DFT results

PBE+U gives Gd2SeCl4 (C2/c) a net moment of 0.0 μB per atom. r2SCAN+D3(BJ)-ATM predicts that WTiO4 (Imm2) (+3.6% biaxial strain in the (001) plane) has a density of states within about 0.2 eV of the Fermi level of 0.284 states/eV per atom. RPBE predicts that a sheet of Sn2SSe3 (on the lattice of Mo2SSe3) has a calculated band gap of 0.0 eV. LDA predicts that MoPtSe4 (#156) has a calculated band gap of 0.0 eV. PET-OMat-S (machine-learned potential) predicts that W2Ni (#225) has a volume of 16 Å³ per atom. GGA-PBEsol predicts that ordered Ba0.5Sr0.5TiO3 (#6) has a shortest distance from Sr to its first shell of neighbours of 2.669 Å and a longest distance from Sr to its first shell of neighbours of 2.850 Å. CHGNet 0.3.0 (machine-learned potential) gives AgNa4Cl5 (Immm) (-3% biaxial strain in the (001) plane) a volume of 22 Å³ per atom. MACE-MPA-0 (machine-learned potential) gives ordered ZnSe0.5Te0.5 (#115) a volume of 27 Å³ per atom. r²SCAN predicts that delafossite-type TaCuN2 (uniaxial strain ∥ [1-100]: -3%) has a volume of 12 Å³ per atom. In the lab, unstrained TaCuN2 (R-3m) shows a volume of 12.38 Å³/atom (293 K, diffraction). r²SCAN predicts that Ge3ZrO8 (P-4m2) (on the lattice of Hf3ZrO8) has a mean distance to the nearest neighbour of 1.964 Å and a mean distance from the Ge site to its 4 nearest neighbours of 1.951 Å. GGA-PBEsol gives NbLaC2 (#123) an energy of formation of 0.2 eV per atom. HSE06@PBE predicts that wurtzite LiBr (#186) has a calculated band gap of 6.0 eV. Experimentally, LiBr (NaCl structure, Fm-3m) has a band gap of 7.6 eV.